CdAs2 (I4122): calculated and measured properties

Static dielectric constant. Measurements give 17 (in the basal plane, 295 K, far-infrared reflectivity). Calculations give 17.7 with r2SCAN+rVV10, 17.7 with r2SCAN and r2SCAN+rVV10 and 17.7 with DFT (r2SCAN).

Band gap. In the lab it is 1.0 eV (tetragonal) and 0.99 eV (300 K, optical absorption). Calculations give 0.30 eV with DFT (PBE), 0.65 eV with GW (G0W0@PBE), 5.22 eV with M11, 0.92 eV with DD-RSH-CAM with spin-orbit coupling, 0.25 eV with DFT (LDA), 1.01 eV with DD-r2SCANH, 0.92 eV with mBJ, 0.62 eV with DFT (r2SCAN), 0.16 eV with PW91, 0.82 eV with GW (G0W0@r2SCAN), 0.94 eV with G0W0@r2SCAN, 0.20 eV with optB86b-vdW, 0.26 eV with DFT (PBEsol) and 1.72 eV with PBE0.

Lattice constant a. In the lab it is 7.954 Å and 7.95 Å (powder, X-ray diffraction). Calculations give 8.062 Å with hybrid DFT (HSE06), 7.957 Å with DFT (PBEsol) and 8.051 Å with DFT (r2SCAN).

Formation energy. In the lab it is -17.5 kJ/mol, or -0.0605 eV/atom (formation enthalpy, tetragonal, 298 K) and -23.4 kJ/mol, or -0.08084 eV/atom (formation enthalpy, emf of a molten-salt cell). Calculations give -0.121 eV/atom with SCAN, -0.112 eV/atom with RPA@r2SCAN, -0.03 eV/atom with DFT (LDA), -0.161 eV/atom with r2SCANh, -0.127 eV/atom with PET-MAD-S 1.6+D3(BJ) (machine-learned potential), -0.151 eV/atom with DFT (r2SCAN), -0.141 eV/atom with r2SCAN+D4, -0.039 eV/atom with DFT (PBEsol), -0.134 eV/atom with hybrid DFT (HSE06), -0.073 eV/atom with HSE06+D3, -0.061 eV/atom with optB88-vdW, -0.096 eV/atom with SevenNet-0 (machine-learned potential), -0.137 eV/atom with PET-MAD-S 1.6 (machine-learned potential) and -0.115 eV/atom with the RPA on formation and cohesion (on r2SCAN's orbitals).

Density. In the lab it is 5.88 g/cm³ (tetragonal), 5.8 g/cm³ (directly measured) and 5.64 g/cm³ (tetragonal). Calculations give 5.94 g/cm³ with HSEsol, 5.76 g/cm³ with optB86b-vdW, 5.81 g/cm³ with r2SCAN+D4, 5.694 g/cm³ with hybrid DFT (HSE06), 5.83 g/cm³ with r2SCAN+rVV10, 6.08 g/cm³ with HSE06+D3, 5.886 g/cm³ with DFT (PBEsol), 5.709 g/cm³ with DFT (r2SCAN) and 5.75 g/cm³ with r2SCANh.

Electron mass. Measurements give 0.2 m_e. Calculations give 0.22 m_e with r2SCAN+rVV10, 0.219 m_e with r2SCAN+D4 and 0.115 m_e with HLE17.

Electron mobility at 300 K. In the lab it is 400 cm²/(V s) (tetragonal, single crystal, 5e+14 carriers per cm³, along c, 297 K, Hall mobility, n-type, approximate). Calculations give 597.6 cm²/(V s) with PBEsol on HSE06 bands+SOC.

Electronic dielectric constant. Measurements give 10 (high-frequency reflectivity). Calculations give 12.46 with r2SCAN, on the structure from r2SCAN+rVV10, 12.5 with r2SCAN and r2SCAN+rVV10, 12.46 with r2SCAN+rVV10 and r2SCAN, 12.44 with DFT (r2SCAN), 12.15 with r2SCAN+D4 with independent particles and HSE06's gap, 12.2 with r2SCAN+rVV10 shifted to the HSE06 gap and 12.32 with r2SCAN, on the structure from HSE06.